compound, space group, system, functional, remark, result, observed
trigonal InGa3P3Sb, #156, -, PET-MAD-S 1.6 (machine-learned potential), -, bulk modulus K 66 GPa, -
C4H10N4Se2, P-1, at 4 GPa, vdW-DF2, -, calculated min. direct gap 2.666 eV, -
triclinic C15H10O2, #2, at a pressure of 2 GPa, optB86b-vdW, -, cell volume per atom 8.3 Å^3/atom, "C15H10O2 (P-1) at ambient pressure: volume 9.78 Å³/atom (296 K, diffraction)"
TaNbN2, Imm2, +2.4% biaxial strain in the (001) plane, PET-MAD-S 1.6 (machine-learned potential), -, cell volume per atom 11.2 Å^3/atom, -
Ag2HgSiS3Te, Cm, +1% biaxial strain in the (010) plane, rMS-RPBEl, -, calculated min. direct gap 0.639 eV, -
tetragonal RbCuFeTe2, #119, -, MS-PBEl, not the ground state; doubtful: it includes the strain energy of another functional's geometry, E_form -0.38 eV/atom, -
Be2GeSiAs4, Ama2, -, PET-OMAD-S (machine-learned potential), -, bulk modulus K 72 GPa, -
rhombohedral Co2Pt2Ni3, #166, -1.2% axial strain in the [1-100] direction, EAM (force field), -, cell volume per atom 12.0 Å^3/atom, -
monoclinic VAg4, #12, -, r²SCAN, -, cell volume per atom 17.0 Å^3/atom, -
trigonal Ta2TiSiC4, #156, (10-10) plane strained biaxially by -2%, vdW-DF-C09, -, calculated bandgap 0.00 eV, -
cubic ZrPt2In, #221, -, HSE, -, density of states within about 0.4 eV of the Fermi energy 0.326 states/eV per atom, -
orthorhombic MgCdS2, #26, -, HSE, -, cell volume per atom 24.0 Å^3/atom, -
trigonal Zr3TiC2Sn2, #156, -, r²SCAN+SOC, -, calculated bandgap 0.00 eV, -
beta-sodium azide, -, -, rSCAN, -, orientationally averaged effective hole mass (harmonic average) 2.196 m₀, -
InB3NP3, Pm, -, GFN1-xTB (tight binding), -, minimum optical phonon frequency ω_min at the Γ point (imaginary modes negative) 58.06 cm⁻¹, -
monoclinic Ni2AuAgPb4, #10, in the Ni2AuAgSn4 lattice, GGA-PBEsol, -, density of states within about 0.2 eV of the Fermi energy 0.468 states/eV per atom, -
cubic TiCu3, #225, -, PET-OMAD-S (machine-learned potential), -, cell volume per atom 12.4 Å^3/atom, -
orthorhombic Sb5GaP5As, #25, -, DFT-LDA, doubtful: it includes the strain energy of another functional's geometry, E_form 0.31 eV/atom, -
CdAl4Sb4S, R3m, -, HSE, -, calculated min. direct gap 1.344 eV; orientationally averaged effective hole mass (harmonic average) 0.234 m₀, -
trigonal NbSi2O6, #162, -, r²SCAN, -, lattice parameter along the a axis 4.630 Å; unit-cell edge length c 4.433 Å; volumetric mass density 4.944 g/cm3; nearest-neighbor distance averaged over all atoms 1.811 Å; smallest first-neighbour distance of niobium 2.073 Å; maximum distance from Nb to its first-shell neighbors 2.073 Å, -
CuAl2-type iron digermanide, -, -, BEEF-vdW, -, net spin moment 0.38 μB/atom, -
cubic Co5NiSe8, #216, -, r²SCAN, -, lattice parameter along the a axis 9.804 Å; volumetric mass density 6.943 g/cm3; nearest-neighbor distance averaged over all atoms 2.290 Å, -
trigonal Nb4CoPtAl6, #164, (0001) plane strained biaxially by -2.4%, MACE-MPA-0 (machine-learned potential), -, cell volume per atom 15.1 Å^3/atom, -
cubic BaSrTaNbO6, #216, -, rSCAN, doubtful: it includes the strain energy of another functional's geometry, E_form -3.17 eV/atom, -
orthorhombic FeIr3, #63, -, r²SCAN, -, cell volume per atom 13.8 Å^3/atom, -
Hf2S2SeTe, Cm, at 1 GPa, rev-vdW-DF2, -, lattice parameter along the a axis 13.71 Å; cell parameter along the b axis 3.696 Å; unit-cell edge length c 6.390 Å; volumetric mass density 7.152 g/cm3; nearest-neighbor distance averaged over all atoms 2.606 Å, -
La2In2O4I3Br, I4mm, -, HSE06+D3, -, calculated bandgap 1.47 eV, -
MgPt6Ga, P4/mmm, -, AM05, -, density of states within about 0.2 eV of the Fermi energy 0.678 states/eV per atom, -
molybdic anhydride-II, #11, strained +1.5% in shear between [100] and [010], r²SCAN+rVV10, doubtful: two programs disagree under rev-vdW-DF2, m_e* 1.07 m₀, -
monoclinic C6F4I2, #14, -, DD-r²SCANH, -, calculated min. direct gap 5.475 eV, -
triclinic AlPS2Se2, #1, -, DD-r²SCANH, -, calculated min. direct gap 3.450 eV, -
perovskite SrNbNO2, -, -, revPBE0, -, calculated bandgap 2.08 eV, "band gap 1.8 eV (perovskite, powder, UV-vis diffuse reflectance spectroscopy)"